[PET-MAD-S 1.6 (machine-learned potential)] tetragonal NaCuS [No. 129]: volume = 16.5 Å³ per atom
[MACE-MPA-0+D3(BJ) (machine-learned potential)] MgTaNbO6 [P42nm]: volume = 11.6 Å³ per atom
[DFT (PBEsol)] rhombohedral PbSiC2 [No. 160]: volume = 14.0 Å³ per atom
[SevenNet-l3i5 (machine-learned potential)] BaSrHfZrO6 [Pmmm]: volume = 14.8 Å³ per atom
[PET-OMat-S (machine-learned potential)] rhombohedral LaAs2AlO6 [No. 146], at 7.5 GPa: volume = 12.6 Å³ per atom
[DFT (PBE)] Nb4NiP [P4/mcc]: volume = 15.9 Å³ per atom
[vdW-DF-C09] trigonal BaHg2CTe [No. 156]: volume = 25.6 Å³ per atom
[r2SCAN meta-GGA] cubic PtCdSi [No. 216]: volume = 18.9 Å³ per atom
[DFT (PBEsol)] orthorhombic lithium metaniobate [No. 33]: volume = 10.5 Å³ per atom [experimental value: LiNbO3 (R3c): volume 10.62 Å³/atom (diffraction)]
[CHGNet 0.3.0 (machine-learned potential)] Ca3WO6 [R-3]: volume = 14.4 Å³ per atom [experimental value: Ca3WO6 (P21/c): volume 12.91 Å³/atom (diffraction)]
[SCAN] cubic Sn4Ge3C [No. 215] (remark: doubtful): volume = 25.2 Å³ per atom
[PBE+D3(BJ)] rhombohedral Y2OSeTe [No. 160]: volume = 22.4 Å³ per atom
[DFT-LDA] trigonal GeSi5C6 [No. 157]: volume = 10.3 Å³ per atom
[DFT (PBEsol)] rhombohedral Li2NbBiO6 [No. 146], R3 order with 40% unlike pairs: volume = 11.9 Å³ per atom
[DFT (PBEsol)] cubic calcium manganese oxide [No. 221], at 2.5 GPa: volume = 10.1 Å³ per atom
[rVV10] NbMoS4 [P-6m2]: volume = 19.3 Å³ per atom
[SevenNet-0 (machine-learned potential)] orthorhombic strontium dihydride: volume = 14.9 Å³ per atom [experimental value: volume 14.93 Å³/atom (293 K, diffraction)]
[PBE+U] RbK2V3O8 [P-3m1]: volume = 15.8 Å³ per atom
[DFT (PBE)] cubic RuFeNiAl [No. 216], +1.6% uniaxial strain along [111]: volume = 12.8 Å³ per atom
[MACE-MPA-0+D3(BJ) (machine-learned potential)] tetragonal ordered SrZr0.5Hf0.5O3 [No. 87]: volume = 13.9 Å³ per atom
[DFT (PBE)] tetragonal LaSi2NbO8 [No. 119], +1.5% biaxial strain in the (001) plane: volume = 12.4 Å³ per atom
[DFT (PBE)] trigonal La3TiO6 [No. 156]: volume = 15.0 Å³ per atom
[DFT (PBEsol)] zinc telluride, +1.5% biaxial strain in the (110) plane: volume = 28.5 Å³ per atom [experimental value: unstrained ZnTe (F-43m): volume 28.22 Å³/atom (diffraction)]
[DFT (PBE)] cubic ordered Ba0.5Sr0.5TiO3 [No. 225], +3% biaxial strain in the (001) plane: volume = 13.2 Å³ per atom
[DFT (PBEsol)] hexagonal HfNb3N4 [No. 187], -2.25% biaxial strain in the (10-10) plane: volume = 10.3 Å³ per atom
[PET-OMAD-S+D3(BJ) (machine-learned potential)] AgInCl4 [C2/m]: volume = 23.3 Å³ per atom
[CHGNet 0.3.0+D3(BJ) (machine-learned potential)] CdMg2ZnTe4 [P-42m], -1% uniaxial strain along [100]: volume = 32.1 Å³ per atom
[r²SCAN+D3(BJ)] zincblende aluminum monophosphide [No. 216], at 3 GPa: volume = 19.7 Å³ per atom
[CHGNet 0.3.0 (machine-learned potential)] GaB2P3 [Cmc21], +1.2% biaxial strain in the (100) plane: volume = 14.5 Å³ per atom
[DFT (PBEsol)] Sc4InN5 [R-3m], +1.6% biaxial strain in the (0001) plane: volume = 11.7 Å³ per atom
[MACE-MPA-0 (machine-learned potential)] tetragonal Y2CoO4 [No. 139]: volume = 12.3 Å³ per atom
[DFT-LDA] trigonal PbMgSeTe [No. 156]: volume = 32.9 Å³ per atom